DFT results

MgSc<sub>2</sub>O<sub>4</sub> (magnesium scandium oxide) (Fd-3m) by hybrid DFT (HSE06) => calculated bandgap energy 5.73 eV
dinickel phosphide(110) surface (Fm-3m) by DFT (r2SCAN) => E<sub>ad</sub> (intact H<sub>2</sub>O, r2SCAN) -0.39 eV
Sc2Os (Pnma), (112) surface by DFT (r2SCAN) => workfunction 3.55 eV
TiFeSi (Pnma) by DFT (r2SCAN) => V/N 13.4 A^3/atom; vs experimental value: TiFeSi (Ima2): volume 13.23 Å³/atom (diffraction)
As<sub>2</sub>Cr<sub>2</sub>CuS<sub>4</sub> (P3m1) by DFT (r2SCAN) => incompressibility 53 GPa
Mg4TeSe3 (P-3m1) by r²SCAN+rVV10 => V/N 21.7 A^3/atom
ClGaMgS<sub>3</sub>Zn (Pc) by r²SCAN+U, scaled to measurement => Mn²⁺ luminescence energy from r2SCAN+U 1.72 eV
Si<sub>3</sub>C<sub>3</sub>H<sub>4</sub> (C222<sub>1</sub>), neutral silicon vacancy by DFT (r2SCAN) => vacancy-induced change in total magnetic moment 0.00 μ_B
F<sub>36</sub>Ga<sub>8</sub>HfIn<sub>2</sub>Mn (C2) by DFT (r2SCAN) => V/N 12.6 A^3/atom
BaPbS<sub>2</sub> (barium lead sulfide) (Amm2) by a search for surface states (r²SCAN+rVV10) => calculated extent of unoccupied surface states into the band gap 0.00 eV, calculated band gap narrowing due to occupied surface states 0.04 eV, calculated total in-gap energy width of surface states 0.04 eV
Ni-Ir-Cu compound Ni<sub>6</sub>IrCu (P-6m2) by DFT (r2SCAN) => maximum atomic magnetic moment μ<sub>max</sub> 0.77 μ_B, saturation magnetization 0.63 T, absolute DOS spin polarization at E<sub>F</sub> 61 %, min(E<sub>non</sub>-FM) − E<sub>FM</sub> 36 meV per magnetic atom
Zr6Os4Hg3 (I4/mmm) by DFT (r2SCAN) => incompressibility 136 GPa
Ge<sub>2</sub>Pd<sub>11</sub>Te<sub>2</sub> (Fd-3m) by r²SCAN+rVV10 => incompressibility 165 GPa
LiMg6InO8 (I4/mmm) by r²SCAN+rVV10 => incompressibility 163 GPa
Bi<sub>10</sub>MnTe<sub>7</sub> (bismuth manganese telluride) (P-3m1) by r²SCAN+U+rVV10 => maximum atomic magnetic moment μ<sub>max</sub> 4.61 μ_B, saturation magnetization 0.00 T, absolute DOS spin polarization at E<sub>F</sub> 0.00 %, min(E<sub>non</sub>-FM) − E<sub>FM</sub> -5 meV per magnetic atom
cinnabar mercury telluride by r²SCAN+rVV10 => ΔE<sub>f</sub> -0.15 eV/atom; vs experimental value: HgTe (F-43m): formation enthalpy -7.6 kcal/mol (298 K)
As<sub>2</sub>IrNiSe<sub>2</sub> (Pc) by DFT (r2SCAN) => V/N 17.5 A^3/atom
bismuth selenide (P-3c1) by rev-vdW-DF2 => ΔE<sub>f</sub> -0.37 eV/atom; vs experimental value: Bi2Se3 (R-3m): formation enthalpy -139.95 kJ/mol
AgO<sub>6</sub>Sr<sub>4</sub> (C2/c) by DFT (r2SCAN) => elastic shear modulus 38 GPa, Young's modulus E 97 GPa
Ho<sub>15</sub>Ga<sub>29</sub>Sb (holmium gallium antimonide) (Cm), (001) surface plane by DFT (r2SCAN) => E<sub>ad</sub> (intact H<sub>2</sub>, r2SCAN) -0.23 eV
Ba<sub>2</sub>ZnS<sub>3</sub> (barium zinc sulfide) (Pnma) by DFT (r2SCAN) => volumetric mass density 4.49 g/cm3, energy above the lowest-energy combination of other phases -16 meV/atom, cohesive energy per atom 4.36 eV/atom; vs experimental value: density 4.52 g/cm³ (orthorhombic, calculated from lattice parameters)
K<sub>3</sub>GaV<sub>2</sub>O<sub>8</sub> (potassium gallium vanadium oxide) (C2) by DFT (r2SCAN) => incompressibility 32 GPa
B31 nickel monosilicide(011) surface, without spin polarization by DFT (PBEsol) => workfunction 4.74 eV; vs experimental value: NiSi (Pnma): work function 4.84 eV (approximate value)
As<sub>3</sub>KSi<sub>8</sub>(001) surface (P2<sub>1</sub>/m) by RPBE => RPBE adsorption energy of H 0.58 eV
CaTi12O7 (P2/m) by a learned potential, on a structure that the potential relaxed and DFT didn't => volume after relaxation with a machine-learning interatomic potential instead of DFT 13.21 A^3/atom, ΔE<sub>f</sub> with both energy and relaxation from an ML potential instead of DFT -1.992 eV/atom, MLIP energy above competing phases (MLIP-relaxed structure, no DFT relaxation) 97 meV/atom
hexagonal rhenium diboride(10-10) surface (P6<sub>3</sub>/mmc) by DFT (r2SCAN) => workfunction 4.74 eV
O<sub>7</sub>Si<sub>4</sub> (P3<sub>2</sub>) by hybrid DFT (HSE06) => magnetic moment per atom 0.00 μB/atom
S<sub>4</sub>Se<sub>3</sub>Ta<sub>17</sub> (P4/nmm) by r²SCAN+rVV10 => ΔE<sub>f</sub> -0.55 eV/atom
CdGeLi<sub>2</sub>O<sub>4</sub> (Pc) by SCAN => ΔE<sub>f</sub> -1.92 eV/atom
Fe-Co-Pd compound FeCo<sub>2</sub>Pd<sub>3</sub> (P4/mmm) by DFT (r2SCAN) => V/N 13.2 A^3/atom
F<sub>24</sub>P<sub>8</sub>PtRu(21-31) surface (R3m) by r²SCAN+rVV10 => surface energy σ 0.09 J/m^2
O<sub>11</sub>Sb<sub>8</sub> (P3m1) by r²SCAN+rVV10 => magnetic moment per atom 0.00 μB/atom